Calculated properties

Formula  Space group  Method  Remark  Mean atomic volume [Å3/atom]  lab value
epsilon-FeSi  P213  PBEsol  -  10.7  -
monoclinic Pb₂Au₄AsP₂Sb  Cm  PBE  -  25.2  -
InGa3Se4  Cm  PET-MAD-S 1.6+D3(BJ) (machine-learned potential)  -  25.7  -
tetragonal CdPbCs₂Br₆  P4/mmm  PBE  -  39.2  -
tetragonal Cd₂SSe  P4/nmm  r2SCAN  -  21.7  -
Ga2TeSe  P3m1  LDA  -  26.4  -
wurtzite ZnSe  P63mc  LDA  -  21.8  volume 22.39 Å³/atom (diffraction)
zinc-blende gallium(III) nitride  -  PBE  -  11.8  GaN (P63mc): volume 11.52 Å³/atom (diffraction)
tetragonal Nb₄ScLaK₂O₁₂  I4/mmm  PBE  -  13.1  -
cubic Co₃Al  Pm3̄m  PBEsol  doubtful  11.0  -
orthorhombic ZnCd₃TeSe₃  Amm2  Stillinger-Weber (force field)  -  27.9  -
orthorhombic RuSeTe  Pmn2₁  PBE  -  20.9  -
3R-molybdenum sulfide selenide  -  GFN1-xTB (tight binding)  doubtful: it relaxed to a cell whose proportions differ from the given one's by over 8%  18.6  -
monoclinic Ge₂Si₂N₄SO  Cm  MACE-MPA-0 (machine-learned potential)  -  13.6  -
NaCl-type lutetium bismuthide  -  r2SCAN  -  29.9  -
monoclinic Al₂PSb  C2  PBE  -  25.2  -